DFT results

| compound | symmetry | method | volume [A^3/atom] | observed |
|---|---|---|---|---|
| Ba2NiPt4Ge3 | P-4m2 | DFT (r2SCAN) | 20.4 | - |
| orthorhombic MnSc₃N₄ | Cmmm, #65 | DFT (r2SCAN) | 10.9 | - |
| La4CTe | C2/c | DFT (r2SCAN) | 31.2 | - |
| cubic RbAu | Pm3̄m, #221 | DFT (r2SCAN) | 34.4 | volume = 34.41 Å³/atom (293 K, diffraction) |